Calculated properties

Cu₃Al in #194, -2.25% (10-10) biaxial strain, out-of-plane dimension fixed by r2SCAN meta-GGA => ⟨d_NN⟩ 2.513 angstrom, minimum first-shell distance around Cu 2.507 angstrom, distance from Cu to its farthest first-shell neighbor 2.583 angstrom
Sc₄In₃N₇ in #139, I4/mmm site ordering, fraction of unlike pairs = 57% by HSE06 hybrid DFT => theoretical bandgap 1.43 eV
FePdSb in #129 by HSE12s => theoretical bandgap 0.00 eV
TiNb₃Ga₄ in #25, +1% biaxial strain parallel to (001) by DFT (PBEsol) => average volume per atom 16.3 A^3/atom
ordered HfGa₀.₅Al₁.₅ in #166 by r2SCAN meta-GGA => modulus of rigidity (Hill average) 102.3 GPa, polycrystalline Young's modulus (Hill) 242.3 GPa, C11 262.5 GPa, C12 58.48 GPa, C13 62.18 GPa, C33 259.9 GPa
D022 NbPd₃, +3% biaxial strain parallel to (110) by MS0 => theoretical bandgap 0.00 eV
Ba₂TlPCl₂ in #187, +4.5% biaxial strain parallel to (0001) by r2SCAN meta-GGA (remark: doubtful) => distance from Ba to its farthest first-shell neighbor 3.551 angstrom
La₆TiNbBi₁₀ in #162, -1% biaxial strain parallel to (0001) by PET-OMAD-S (machine-learned potential) => average volume per atom 28.5 A^3/atom
Ti₂BAs in #63 by PET-OMAD-S (machine-learned potential) => wavenumber of the lowest-lying optical phonon at the Brillouin zone centre (negative if imaginary) 93.45 cm-1
LiZr₄In in #65 by HSE12s+SOC => DOS within ~0.2 eV of E_F 0.715 states/eV per atom
hexagonal tungsten silicide in #180, +2% strain along [0001], no Poisson relaxation by DFT-LDA (remark: doubtful: the gap is so narrow that the bands may be crossed or inverted) => theoretical smallest direct gap 0.645 eV
Nb5Pd in Cmmm by optPBE-vdW => formation energy per atom -0.10 eV per atom
B2 indium(II) telluride, under 6 GPa by r2SCAN meta-GGA => lattice parameter a 3.722 angstrom, theoretical density 7.805 g/cm3, ⟨d_NN⟩ 3.224 angstrom, minimum first-shell distance around Te 3.224 angstrom, distance from Te to its farthest first-shell neighbor 3.224 angstrom, relative volume variation -10.45 %; vs experiment: InTe (I4/mcm) at ambient pressure: density 6.29 g/cm³ (298 K)
ordered Mg₀.₈Zn₀.₂Te in #166 by WC => DOS within ~0.2 eV of E_F 0.204 states/eV per atom
MgMnRu₂ in #166 by PBEsol+DMFT => largest long-lived d-shell local moment in the paramagnetic state 2.696 μB, max. instantaneous d moment 3.088 μB
Ta6Pd7 in R-3m by EAM (force field) => C44 33.63 GPa, polycrystalline Poisson's ratio ν (Hill average) 0.392, longitudinal wave velocity of the polycrystalline aggregate 4.390 km/s, speed of sound (shear waves, polycrystal) 1.852 km/s, Debye characteristic temperature from elastic data 242.4 K
Ge3P4 in P-43m by OFR2 => average volume per atom 20.1 A^3/atom
HfO₃ in #63, -1% biaxial strain parallel to (010) by HSE06+D3(BJ) => absorption edge at α = 10 μm⁻¹ 7.949 eV, power reflection coefficient at 589 nm 9.658 %, 589 nm refractive index 1.902, extinction coefficient κ (λ = 589 nm) 0.000, 193 nm refractive index 2.183, extinction coefficient κ (λ = 193 nm) 0.020
GeHgS₂ in #156 by PET-OMat-S (machine-learned potential) => formation energy per atom -0.15 eV per atom
B2 lead monotelluride, under 3 GPa by DFT (PBEsol) => DOS within ~0.2 eV of E_F 0.633 states/eV per atom, average band velocity magnitude at E_F 7.312 10⁵ m/s
SrMgHg2In2 in P-3m1 by DFT (PBEsol) => formation energy per atom -0.35 eV per atom
AuNi₂InSn₄ in #164, -0.5% biaxial strain parallel to (11-20) by HSE12 => DOS within ~0.2 eV of E_F 0.327 states/eV per atom, energy relative to the unstrained structure 0.572 meV atom⁻¹, direction-averaged in-plane stress σ_ip (positive for tension) -0.869 GPa
Ca₂SnI₆ in #166 by r2SCAN meta-GGA (remark: doubtful: it includes the strain energy of another functional's geometry) => formation energy per atom -1.57 eV per atom
RhNiCu₅ in #8 by PET-OMat-S (machine-learned potential) (remark: without LO-TO splitting) => highest Γ-point phonon frequency 257 cm-1
strontium molybdenum trioxide in #74, +1.6% (001) biaxial strain, out-of-plane dimension fixed by HSE03 => theoretical bandgap 0.00 eV
Rh₄Ni₃ in #8, under 2.5 GPa by DFT (PBEsol) => average volume per atom 12.2 A^3/atom
Fe3Ni4Si in I4/mmm by DFT (PBEsol) => wavenumber of the lowest-lying optical phonon at the Brillouin zone centre (negative if imaginary) 142.8 cm-1
MgNa₂SnSe₄ in #82 by MN15 => theoretical smallest direct gap 3.876 eV
SnSi2 in P6/mmm by GFN1-xTB (tight binding) (remark: doubtful: it relaxed to a cell whose proportions differ from the given one's by over 8%) => structural energy difference relative to the C2/m form 288.4 meV atom⁻¹
C₆H₈P₂O₄ in #14 by r2SCAN+D4 => theoretical bandgap 2.43 eV
awaruite (Ni₃Fe), +4.5% biaxial strain parallel to (111) by HSE06 hybrid DFT => average volume per atom 12.1 A^3/atom; vs experiment: unstrained Ni3Fe (Pm-3m): volume 11.14 Å³/atom (diffraction)
RbNbCl₆ in #12, at the lattice parameters of RbVCl₆ by HSE06 hybrid DFT (remark: doubtful) => orientationally averaged effective hole mass (harmonic average) 4.299 m_e